DFT results

Q: What does r2SCAN give for CdCoF5 (No. 71)?
A: The atomic volume is 14.2 Å³ per atom.

Experiment gives Mg4Nb2O9 (P-3c1) a volume of 10.79 Å³/atom (diffraction).
Q: What does PBEsol give for corundum-type Mg4Nb2O9?
A: The atomic volume is 10.8 Å³ per atom.

Task: estimate the PET-OMat-S+D3(BJ) (machine-learned potential) result for C7H7IN2Se (No. 2) (2 GPa).
Answer: atomic volume 11.0 Å³ per atom

Q: What does PET-OMat-S (machine-learned potential) give for Ni3Cu3Ga2 (No. 47)?
A: The atomic volume is 11.9 Å³ per atom.

Task: estimate the PBEsol result for UFeGa (No. 189).
Answer: atomic volume 15.6 Å³ per atom

Q: What does PBEsol give for CdRu2P (No. 63)?
A: The atomic volume is 15.0 Å³ per atom.

Experimentally, C17Fe5NiO16 (P-1) has a volume of 15.32 Å³/atom (296 K, diffraction).
Q: What does rVV10 give for C17Fe5NiO16 (No. 2)?
A: The atomic volume is 14.4 Å³ per atom.

Task: estimate the SevenNet-l3i5 (machine-learned potential) result for MgPbS2 (No. 26).
Answer: atomic volume 28.1 Å³ per atom

Q: What does PET-OMAD-S (machine-learned potential) give for Sc5In4Ga (No. 123)?
A: The atomic volume is 20.9 Å³ per atom.

Experiment gives CdTe (F-43m) a volume of 34.01 Å³/atom (diffraction).
Task: estimate the HSE06 result for wurtzite CdTe (P63mc).
Answer: atomic volume 35.3 Å³ per atom

Q: What does PET-OMat-S (machine-learned potential) give for Ca8Ni3Pt (No. 6)?
A: The atomic volume is 29.1 Å³ per atom.

Task: estimate the LDA result for MoRu2Ni (No. 123).
Answer: atomic volume 12.7 Å³ per atom

Q: What does r2SCAN give for PtCoAl (No. 189)?
A: The atomic volume is 13.5 Å³ per atom.

Task: estimate the PET-OMAD-S+D3(BJ) (machine-learned potential) result for fcc Ar (Fm-3m).
Answer: atomic volume 38.6 Å³ per atom

Q: What does PET-MAD-S 1.6+D3(BJ) (machine-learned potential) give for CsScZnF6 (No. 149)?
A: The atomic volume is 18.3 Å³ per atom.

Q: What does PBEsol give for Ag5Al4 (P63/mcm)?
A: The atomic volume is 16.3 Å³ per atom.

As measured, S (Fddd) has a volume of 25.78 Å³/atom (diffraction).
Task: estimate the r²SCAN+D3(BJ) result for S (No. 20) (remark: doubtful: it relaxed to a cell whose proportions differ from the given one's by over 8%).
Answer: atomic volume 24.7 Å³ per atom

Task: estimate the PBEsol result for tetragonal CsAuBr3 perovskite ((001) plane strained biaxially by -1.6%).
Answer: atomic volume 32.0 Å³ per atom

Q: What does MACE-MPA-0 (machine-learned potential) give for PdTa2Ge2 (No. 12)?
A: The atomic volume is 16.3 Å³ per atom.

Task: estimate the PET-OMat-S (machine-learned potential) result for Ga2Al2As3Sb (No. 156).
Answer: atomic volume 25.1 Å³ per atom

Q: What does r2SCAN give for half-Heusler ScNiSb (No. 216)?
A: The atomic volume is 18.8 Å³ per atom.

Task: estimate the vdW-DF-cx result for stannite-type Cu2ZnGeTe4 ((110) plane strained biaxially by +1%).
Answer: atomic volume 27.6 Å³ per atom

Experimentally, unstrained BaBiO3 (P21/c) has a volume of 16.36 Å³/atom (diffraction).
Q: What does PET-OMAD-S (machine-learned potential) give for low-temperature monoclinic BaBiO3 (P21/c) (+2% biaxial strain in the (001) plane)?
A: The atomic volume is 16.8 Å³ per atom.

Q: What does HSE06+D3(BJ) give for C2H4N2S2 (No. 14)?
A: The atomic volume is 12.2 Å³ per atom.